Calculations on the layered LiO2Rh(11-20) surface (t_film = 9.1 Å) with hybrid DFT (HSE06) yield a calculated energy gap of 1.1 eV.

With HSEsol, we obtain for a (10-10) film of Cs2LaAgI6 (about 7 Å thick) a calculated energy gap of 3.6 eV.

Calculations on the Co5FePd2(11-20) surface (space group P3m1, No. 156) (t_film = 6.4 Å) with hybrid DFT (HSE06) yield a calculated energy gap of 0.0 eV.

With hybrid DFT (HSE06), we obtain for K6AsBi (space group P-6m2) a calculated energy gap of 0.5 eV.

With DFT-PBEsol, we obtain for the (11-20) surface of LiTaO2 (space group P63/mmc) (7.2 Å film) (remark: doubtful: the gap is so narrow that the bands may be crossed or inverted) a calculated energy gap of 0.1 eV.

Experiment gives bulk O2Ru (P42/mnm) a band gap of 0 eV (a metal, no gap). With HSE03, we obtain for the O2Ru(110) surface (space group C2/m, No. 12) (t_film = 9.0 Å) a calculated energy gap of 0.0 eV.

Experiment gives AsIrSb (phase not stated) a band gap of 0.4 eV (ceramic, approximate thermal gap, sintered sample, data up to 800 K, resistivity versus temperature). With DFT-PBEsol, we obtain for AsIrSb (space group P21/c, No. 14) a calculated energy gap of 0.7 eV.

With r2SCAN+SOC, we obtain for Ta2W (space group P-3m1) a calculated energy gap of 0.0 eV.

With hybrid DFT (HSE06), we obtain for the BaGa2Ni(11-20) surface (space group R-3m, No. 166) (t_film = 4.1 Å) a calculated energy gap of 0.0 eV.

With HISS, we obtain for the Mo3NbTi2(010) surface (space group Amm2, No. 38) (t_film = 8.7 Å) a calculated energy gap of 0.0 eV.

Calculations on Nb4AuSiC2 (space group P-6m2) with hybrid DFT (HSE06) yield a calculated energy gap of 0.0 eV.

With optB88-vdW, we obtain for the Co3Ga2Ge2(100) surface (space group Immm, No. 71) (t_film = 7.8 Å) a calculated energy gap of 0.0 eV.